First-principles data

Compound & Space group & Theory & Remark & Volume [Å³ per atom] & observed \\
\hline
HfZrSn2S8 & C222 & PBEsol & - & 26 & - \\
Co$_{3}$MgO$_{4}$ & C2/m & PBEsol & not the ground state & 9 & - \\
AlLaN$_{6}$Sc$_{4}$ & C2/m & MACE-MPA-0 (machine-learned potential) & - & 12 & - \\
NbOSe & P63mc & LDA & - & 16 & - \\
rocksalt scandium nitride & - & PBEsol & - & 11 & volume = 11.39 Å³/atom (diffraction) \\
CGeSi$_{6}$ & Pm & PET-OMAD-S (machine-learned potential) & - & 17 & - \\
KNa2SbS4 & I-42m & r2SCAN & - & 25 & - \\
Al$_{2}$HgSe$_{4}$ & C2 & PBEsol & - & 25 & Al2HgSe4 (I-4): volume = 24.99 Å³/atom (diffraction) \\
HfZrTi2O8 & C222 & MACE-MPA-0 (machine-learned potential) & - & 13 & - \\
BrPbS$_{2}$Sb & C2/m & PBEsol & - & 28 & - \\
Li$_{2}$Sn$_{5}$ & P4/mbm & PET-MAD-S 1.6 (machine-learned potential) & - & 23 & volume = 23.56 Å³/atom (diffraction) \\
1T-hafnium disulfide & P$\bar{3}$m1 & LDA & - & 21 & - \\
BaO$_{6}$SrTiZr & F$\bar{4}$3m & r2SCAN & - & 13 & - \\
L12 Pd$_{3}$Pt & - & r2SCAN & - & 15 & - \\
CoSi & Pnma & PBEsol & - & 11 & - \\
BrClCu$_{2}$ & P$\bar{4}$m2 & r2SCAN & - & 21 & - \\